Simulation summary

- ordered Hf0.5Ti0.5O2 (I-4m2): r²SCAN volume 12.7 Å³/atom
- 2H-VS2 (P63/mmc): r2SCAN+rVV10 volume 17.7 Å³/atom
- Al2MgTe4 (Pmm2): r2SCAN+rVV10 volume 32.3 Å³/atom
- O24SiV11 (P-1): r2SCAN+U volume 9.7 Å³/atom
- YN (F-43m): HSE volume 18.1 Å³/atom; vs observed: YN (Fm-3m): volume = 14.50 Å³/atom (diffraction)
- AlGaSb4Te5Zn6 (P2_1): r2SCAN+rVV10 volume 29.1 Å³/atom
- Ge2Ir3Te (P2_12_12_1), no spin: r2SCAN+rVV10 volume 16.8 Å³/atom
- TlOCN (Ima2): r²SCAN volume 17.7 Å³/atom
- SbSi3Te6 (P-31m): HSE06+D3 volume 30.0 Å³/atom
- Ba3O4Pd (Immm): r2SCAN+rVV10 volume 18.0 Å³/atom
- InOTi3 (Pm-3m): r²SCAN volume 14.9 Å³/atom
- CoGa2Zn (I4/mmm), no spin: r2SCAN+rVV10 volume 12.9 Å³/atom
- K2N2Si (I-42d): r²SCAN volume 16.0 Å³/atom
- Rb2NaSbSeS3 (Cm): r2SCAN+rVV10 volume 29.0 Å³/atom
- Sc3MoO6 (R-3): r2SCAN+U volume 12.1 Å³/atom
- Cu2MnS2 (C2): r²SCAN volume 17.2 Å³/atom